Lattice constant c: theory against experiment

Ba3IrC3N3 (P63/m): calculated: r²SCAN 5.793 Å | expt.: 5.788 Å (293 K, neutron powder diffraction)
KMgP (P4/nmm): calculated: r²SCAN 7.563 Å; GGA-PBEsol 7.521 Å | expt.: 7.544 Å
defect chalcopyrite CdGa2Se4: calculated: GGA-PBEsol 10.78 Å; GGA-PBE 10.98 Å; r²SCAN 10.81 Å | expt.: 10.756 Å (structure refinement); 10.73 Å (defect chalcopyrite, 298 K); 10.74 Å (thiogallate type); 10.805 Å (thiogallate type (defect chalcopyrite))
TbCuSb2 (P4/nmm): calculated: GGA-PBEsol 9.53 Å | expt.: 9.879 Å (diffraction)
RbLaSe2 (R-3m): calculated: HSE 23.88 Å; r²SCAN 23.83 Å; GGA-PBEsol 23.52 Å | expt.: 23.71 Å (153 K, X-ray diffraction)
PrNi5Sn (P63/mmc): calculated: GGA-PBE 19.75 Å | expt.: 19.746 Å (76 K, neutron powder diffraction); 19.84 Å (CeNi5Sn type); 19.794 Å; 19.743 Å (1.5 K, neutron powder diffraction)
Gd2CoAl4Si2 (I4/mmm): calculated: GGA-PBEsol 19.32 Å | expt.: 19.415 Å (295 K, powder X-ray diffraction)
hexagonal close-packed Zn: calculated: GGA-PBE 5.085 Å; HSEsol 4.969 Å; LDA 4.656 Å; r2SCAN0 5.001 Å; revPBE 5.019 Å; HSE 5.065 Å; PBE0 5.05 Å; GGA-PBEsol 4.796 Å | expt.: 4.946 Å (hexagonal); 4.946 Å (hexagonal); 4.94 Å (hcp, 298 K)
Sc2C (R-3m): calculated: r²SCAN 16.55 Å; GGA-PBEsol 16.48 Å | expt.: 16.346 Å (295 K, powder X-ray diffraction)
CsBiF6 (R-3): calculated: GGA-PBEsol 8.178 Å; LDA 7.81 Å; GGA-PBE 8.469 Å; r²SCAN 8.127 Å | expt.: 8.27 Å (powder)
Ruddlesden-Popper Sr3Mo2O7 (I4/mmm): calculated: GGA-PBEsol 20.37 Å; GGA-PBE 20.59 Å | expt.: 20.588 Å (powder, X-ray diffraction)
MnBr2 (P-3m1): calculated: PBE0 7.188 Å; r²SCAN 6.522 Å; GGA-PBE 7.239 Å; LDA 6.051 Å; r2SCAN+D4 6.312 Å; GGA-PBEsol 6.509 Å; HSE 7.186 Å; BEEF-vdW 6.617 Å | expt.: 6.271 Å (CdI2 type); 6.272 Å (CdI2 type); 6.27 Å; 6.26 Å